Formula & Symmetry & System & Theory & Remark & Result & experiment \\
\hline
HgF & I4/mmm & - & r2SCAN+rVV10 & - & lowest zone-centre optic mode frequency (negative when imaginary) 44.43 cm-1 & - \\
Y2AuPd & Fm-3m & - & PET-MAD-S 1.6 (machine-learned potential) & - & bulk modulus 82 GPa & - \\
TaSe2 & R-3m & -0.75% uniaxial strain along [11-20] & r2SCAN+D3(BJ) & - & cell volume per atom 22.3 Å3/atom & unstrained TaSe2 (P63/mmc): volume 21.58 Å³/atom (diffraction) \\
CuZn3Te4 & P-43m & +1% (110) biaxial strain & DFT (PBEsol) & - & lowest zone-centre optic mode frequency (negative when imaginary) 55.55 cm-1 & - \\
RbAu3Te2 & P-3m1 & - & r2SCAN meta-GGA & - & CBM effective mass 0.71 m_e & - \\
CsRbThPbS4 & P2/m & - & DFT (PBEsol) & - & lowest zone-centre optic mode frequency (negative when imaginary) 43.03 cm-1 & - \\
GePtO4 & Cmmm & - & DFT (PBEsol) & without LO-TO splitting & highest phonon wavenumber at q = 0 (without LO–TO splitting) 801 cm-1 & - \\
hexagonal-diamond Ge & P63/mmc & +2.4% biaxial strain in the (11-20) plane & r2SCAN meta-GGA & - & cell volume per atom 23.7 Å3/atom & unstrained Ge (Fd-3m): volume 22.64 Å³/atom (298 K, diffraction) \\
K4ZnSb2 & R-3m & -2% biaxial strain in the (10-10) plane & HSE06 hybrid DFT & - & computed E_g^dir 1.550 eV; strain energy 3.516 meV per atom; average of the two in-plane principal stresses (tension taken as positive) -0.653 GPa & - \\
Au2Hg2Sc2TeS5 & P1 & - & r2SCAN meta-GGA & without LO-TO splitting & highest phonon wavenumber at q = 0 (without LO–TO splitting) 362 cm-1 & - \\
In3Ga2N4As & R3m & uniaxial ε_[0001] = +2.25%, ε_⊥ = 0 & optB88-vdW & - & mean density of states in a window of roughly ±0.2 eV centred on E_F 0.040 states/eV per atom & - \\
TlSbF6 & C2/m & - & DFT-LDA & - & computed E_g^dir 4.234 eV & - \\
Ag2Ga2S3Se & R3m & on the lattice of In2Ga2S3Se & r2SCAN+D3(BJ) & - & mean density of states in a window of roughly ±0.2 eV centred on E_F 0.383 states/eV per atom & - \\
HfS3 & P2_1/m & uniaxial [010] strain of +4.5% & PET-OMat-S+D3(BJ) (machine-learned potential) & - & lowest zone-centre optic mode frequency (negative when imaginary) 67.30 cm-1 & - \\
Ag2HgSiSe4 & Pmn2_1 & - & LC-ωPBE & - & computed electronic band gap 5.70 eV & - \\
Ag2HfI6 & R-3 & - & DFT (PBEsol) & doubtful & CBM effective mass 0.78 m_e & - \\
ZnCN2 & I-42d & - & DFT-LDA & - & computed E_g^dir 3.917 eV & - \\
Sr3Sc2O5S & P4/mmm & +2.25% (001) biaxial strain & HSE06 hybrid DFT & - & computed electronic band gap 4.54 eV & - \\
Cd4Zn2Se2Te3S & P1 & +1% (100) biaxial strain & MACE-MPA-0 (machine-learned potential) & - & lowest zone-centre optic mode frequency (negative when imaginary) 37.49 cm-1 & - \\
TiCuRhGa & F-43m & - & r2SCAN+SOC & - & mean density of states in a window of roughly ±0.2 eV centred on E_F 0.752 states/eV per atom; mean magnitude of the group velocity on the Fermi surface 3.027 10⁵ m/s & - \\
CdZn3S4 & Amm2 & on the lattice of MgZn3S4 & r2SCAN meta-GGA & without LO-TO splitting & highest phonon wavenumber at q = 0 (without LO–TO splitting) 347 cm-1 & - \\
CsBiSeTe & R3m & - & mBEEF & - & computed E_g^dir 1.610 eV & - \\
BaMg2SbBi & P3m1 & - & PBEsol0 & - & computed E_g^dir 2.056 eV & - \\
MgCd4Se5 & I-4m2 & - & PET-OMAD-S (machine-learned potential) & - & bulk modulus 50 GPa & - \\